Simulation summary

[GFN1-xTB (tight binding)] C₆HfSi₅ (R3), +3% biaxial strain parallel to (0001): computed E_g^dir = 1.560 eV
[DFT-HSE06] CsH₄KN₂ (Pm): computed E_g^dir = 3.242 eV
[AM05] BaO3 (Aea2), at 7.5 GPa: computed E_g^dir = 2.778 eV
[LDA+U+SOC] Mg₂S₃Te₃Zn₄ (P3m1), cell parameters taken from Cd₂Zn₄S₃Te₃ (remark: doubtful: the gap is so narrow that the bands may be crossed or inverted): computed E_g^dir = 0.113 eV
[DFT-HSE06] Al₃AsP₂ (Imm2), -0.8% biaxial strain parallel to (001): computed E_g^dir = 2.275 eV
[PBEsol+D3] BSe (R-3m) (remark: doubtful: the cell may not be fully relaxed): computed E_g^dir = 2.783 eV
[LDA (VWN)] MgGeN2 (P3m1): computed E_g^dir = 0.258 eV [experiment: MgGeN2 (Pna21): band gap 4.28 eV (film, optical transmittance)]
[DFT (LDA)] BrF₂Rb (P6₃/mmc), shear strain of +1.5% between the [0001] and [11̄00] directions: computed E_g^dir = 2.691 eV
[DSH] AlGa₂InSb₄ (I4̄): computed E_g^dir = 1.024 eV
[DFT (LDA)] Ag₄Cl₅Na (I4/mmm): computed E_g^dir = 2.224 eV
[DFT (LDA)] Cs2PtCl2Br2 (Pmm2), -3% biaxial strain in the (001) plane, other dimensions held: computed E_g^dir = 1.654 eV
[HSEsol+SOC] Cl₆HgNa₂Pb (R3), -0.75% uniaxial strain parallel to [11̄00]: computed E_g^dir = 3.547 eV
[DFT-HSE06] NaRhSe₂ (R3̄m): computed E_g^dir = 1.834 eV
[RS-DDH] LiO (P42/mnm), -2% biaxial strain in the (001) plane: computed E_g^dir = 7.998 eV [experiment: unstrained LiO (P63/mmc): optical gap 3.0 eV (powder, 295 K, UV/Vis diffuse reflectance)]
[DFT-PBEsol] Zn2InNO2 (Cmc21): computed E_g^dir = 0.272 eV
[r2SCAN-L] GeN₂ (Pa3̄), cell parameters taken from SiN₂: computed E_g^dir = 5.139 eV